{"compound": "Ba2Cu3Se2Te2", "space_group": "I4/mmm", "system": "on the lattice of Ba2Ag3Se2Te2", "method": "DFT (PBEsol)", "calculated band gap [eV]": 0.00}
{"compound": "Cr5B3", "space_group": "I4/mcm", "system": "+3.38% shear strain between [001] and [100]", "experimental value": "unstrained Cr5B3 (I4/mcm): band gap = 0 eV (metallic, no gap)", "method": "HSE06 hybrid DFT", "calculated band gap [eV]": 0.00}
{"compound": "AlGaSSe2", "space_group": "P1", "method": "PBEsol0", "calculated band gap [eV]": 3.58}
{"compound": "CdZnS2", "space_group": "P-4m2", "system": "+1.6% biaxial strain in the (110) plane, other dimensions held", "method": "HSE06@PBE", "calculated band gap [eV]": 2.35}
{"compound": "Cu₂CrSiSe₄", "space_group": "I4̄2m, #121", "method": "DFT-LDA", "calculated band gap [eV]": 0.00}
{"compound": "C₅Cl₃MnO₅Sn", "space_group": "P2₁/c, #14", "method": "r2SCAN meta-GGA", "calculated band gap [eV]": 3.89}
{"compound": "CaCu2Se2", "space_group": "P-3m1", "method": "HSE12s", "calculated band gap [eV]": 2.10}
{"compound": "MnNi₁₅", "space_group": "Pm3̄m, #221", "method": "vdW-DF2", "calculated band gap [eV]": 0.00}
{"compound": "Ag₂GaBiGeO₆", "space_group": "C2, #5", "method": "HSE06 hybrid DFT", "calculated band gap [eV]": 3.45}
{"compound": "MoRu₂Al₆", "space_group": "Fmmm, #69", "system": "(001) plane strained biaxially by +1%", "method": "DFT-LDA", "calculated band gap [eV]": 0.00}
{"compound": "PbHfS₃", "space_group": "R3c, #161", "system": "(0001) plane strained biaxially by -0.8%", "method": "r2SCAN meta-GGA", "calculated band gap [eV]": 1.44}
{"compound": "TaO", "space_group": "I-4m2", "method": "HSE06 hybrid DFT", "calculated band gap [eV]": 0.00}
{"compound": "HfZrTi2N4", "space_group": "R3m", "system": "at 9 GPa", "method": "r2SCAN meta-GGA", "calculated band gap [eV]": 0.00}
{"compound": "GaBr2I", "space_group": "C2/m", "system": "at 4 GPa", "method": "HLE16", "calculated band gap [eV]": 3.05}
{"compound": "SnSSe", "space_group": "P6₃mc, #186", "system": "(0001) plane strained biaxially by +2%", "experimental value": "SnSSe (alloy, P-3m1): band gap = 1.59 eV (nanostructure, diffuse reflectance)", "method": "HSE06 hybrid DFT", "calculated band gap [eV]": 1.34}
{"compound": "K₂TlPO₄", "space_group": "Imm2, #44", "system": "(001) plane strained biaxially by -0.75%", "method": "DD-RSH-CAM", "calculated band gap [eV]": 6.68}
{"compound": "Pt4Ni4Ga", "space_group": "I4/mmm", "method": "HSE06 hybrid DFT", "calculated band gap [eV]": 0.00}
{"compound": "Ti₃Ir₂NiIn₂Si", "space_group": "Ama2, #40", "method": "N12", "calculated band gap [eV]": 0.00}
{"compound": "K2SiAs2", "space_group": "Ibam", "method": "DD-r2SCANH", "calculated band gap [eV]": 2.10}
{"compound": "ZrNb₂Al₄", "space_group": "I4/mmm, #139", "method": "SG4", "calculated band gap [eV]": 0.00}
{"compound": "Fe₅Pt₃", "space_group": "I4/mmm, #139", "system": "keeping the Fe₅Co₃ lattice", "method": "PBEsol+SOC", "calculated band gap [eV]": 0.00}
{"compound": "CaMgCo₄", "space_group": "F4̄3m, #216", "system": "[001] axis strained uniaxially by -0.75%", "method": "N12", "calculated band gap [eV]": 0.00}
{"compound": "ordered La₄PtSeTe₀.₅S₁.₅", "space_group": "C2/m, #12", "method": "HSE06 hybrid DFT", "calculated band gap [eV]": 0.00}
{"compound": "LaPtPd₂Ga₂", "space_group": "Cmmm, #65", "system": "(010) plane strained biaxially by -1.2%", "method": "DFT (PBEsol)", "calculated band gap [eV]": 0.00}
{"compound": "ZrTe₅", "space_group": "Cmcm, #63", "system": "(001) plane strained biaxially by -2%", "experimental value": "unstrained ZrTe5 (orthorhombic Cmcm): band gap = 0.01 eV (single crystal, 2 K, magneto-optical transmission)", "method": "HSE06+D3(BJ)", "calculated band gap [eV]": 0.00}
{"compound": "chalcopyrite AgInSe2", "space_group": "I-42d", "system": "+0.8% uniaxial strain along [001]", "experimental value": "unstrained AgInSe2 (chalcopyrite, I-42d): band gap = 1.2 eV (298 K)", "method": "B1WC", "calculated band gap [eV]": 0.86}
{"compound": "Li2CaPH", "space_group": "Cmcm", "system": "on the lattice of Li2SrPH", "method": "r2SCAN+rVV10", "calculated band gap [eV]": 1.53}
{"compound": "CdHgZn2S4", "space_group": "C2", "method": "PBE0-1/3", "calculated band gap [eV]": 3.38}
{"compound": "Cr₃S₄", "space_group": "R3̄, #148", "method": "PBEsol+DMFT", "calculated band gap [eV]": 0.00}
{"compound": "ordered Mg₀.₂Cd₀.₄Hg₀.₄Te", "space_group": "Imm2, #44", "system": "(001) plane strained biaxially by +4.5%", "method": "GW (G0W0@r2SCAN)", "calculated band gap [eV]": 0.72}
{"compound": "ordered Hf₂PdAs₀.₇₅P₀.₂₅", "space_group": "Cm, #8", "method": "HSE06 hybrid DFT", "calculated band gap [eV]": 0.00}
{"compound": "Ti3NbAl12", "space_group": "Im-3m", "method": "HSE06 hybrid DFT", "calculated band gap [eV]": 0.00}